Simulation summary

| Crystal | Symmetry | System | Functional | Remark | Volume per atom [Å³ per atom] | expt. |
|---|---|---|---|---|---|---|
| PbBrI | P3m1 | - | rev-vdW-DF2 | - | 38.7 | - |
| In2Al4N3As3 | Cm | - | MACE-MPA-0 (machine-learned potential) | - | 17.8 | - |
| AgInMo2O8 (silver indium molybdenum oxide) | I-4 | under an applied pressure of 15 GPa | PBE | - | 11.2 | - |
| rock-salt TaC | Fm-3m | - | LDA | - | 10.8 | volume = 11.04 Å³/atom (diffraction) |
| ordered Si0.125Ge0.875 | P3m1 | - | PBE | - | 23.4 | - |
| SrSnO3 (strontium tin oxide) | Imma | - | rigid-ion Morse (force field) | - | 13.4 | SrSnO3 (Pnma): volume = 13.13 Å³/atom (diffraction) |
| ordered ScAl1.5In1.5O6 | R3 | - | PBEsol | - | 10.7 | - |
| Ti4NiP (titanium nickel phosphide) | P4/mcc | - | PET-OMat-S (machine-learned potential) | - | 14.7 | - |
| ordered Hf0.25Ti0.75O2 | P2 | (001) biaxial strain, ε = +2% | r²SCAN | - | 11.0 | - |
| FeNiB2 (iron nickel boride) | Amm2 | - | PBEsol | - | 7.8 | - |
| Nb2C (niobium carbide) | P-3m1 | - | PBE | - | 14.2 | - |
| HgSb3 | I4/mmm | - | r²SCAN | - | 26.7 | - |
| Hg2MgSTe2 | Imm2 | +1% [100] uniaxial strain | LDA | - | 29.4 | - |
| K2PbWF12 (potassium lead tungsten fluoride) | Cmmm | - | PBE | - | 20.2 | - |
| ordered MoS0.25Se1.75 | P3m1 | - | GFN1-xTB (tight binding) | doubtful: it relaxed to a cell whose proportions differ from the given one's by over 8% | 20.0 | - |
| HfTa4C2N3 | R3m | under an applied pressure of 8 GPa | SCAN | - | 10.7 | - |
| SnWO5 (tin tungsten oxide) | I4mm | under an applied pressure of 1.5 GPa | PET-OMAD-S (machine-learned potential) | - | 18.3 | - |
| zinc-blende AlP | F-43m | (110) biaxial strain, ε = -1.2% | PET-MAD-S 1.6 (machine-learned potential) | - | 20.2 | - |
| TiRuO4 (titanium ruthenium oxide) | P-42_1m | - | LDA | - | 10.1 | - |
| h-ScN | P6_3/mmc | input structure: wurtzite (B4) | PBEsol | - | 13.2 | ScN (Fm-3m): volume = 10.94 Å³/atom (diffraction) |
| ScAl3N4 | P-43m | - | LDA | - | 11.2 | - |
| WAsBr | P-6m2 | under an applied pressure of 6 GPa | PBE+D3(BJ) | - | 17.8 | - |
| LaNi2Ge2 (lanthanum nickel germanide) | I4/mmm | - | PBEsol | - | 16.9 | - |
| Ni3Cu3Sn2 intermetallic | Pmm2 | +1% [001] uniaxial strain | PBEsol | - | 13.1 | - |
| FeNi | R-3m | - | PET-OMat-S (machine-learned potential) | - | 11.2 | FeNi (P4/mmm): volume = 11.49 Å³/atom (diffraction) |
| GeAs2S2Te2 | Imm2 | - | r²SCAN | - | 25.3 | - |
| In2GaSbAs2 | P3m1 | +1.6% [0001] uniaxial strain | SevenNet-0 (machine-learned potential) | - | 30.0 | - |
| InTe (indium telluride) | P6_3/mmc | - | PBEsol+D3(BJ) | - | 33.9 | InTe (Fm-3m): volume = 29.22 Å³/atom (diffraction) |
| La4O4SSe | P2/m | (001) biaxial strain, ε = +1.2% | PBE | - | 20.9 | - |
| Al3PAs2 | Imm2 | -1.5% [010] uniaxial strain | GFN1-xTB (tight binding) | - | 21.4 | - |
| Tl4AsF | R-3m | - | PBEsol | - | 25.5 | - |
| GaB5N3Sb3 | C2 | at 6 GPa | PET-OMAD-S+D3(BJ) (machine-learned potential) | - | 14.8 | - |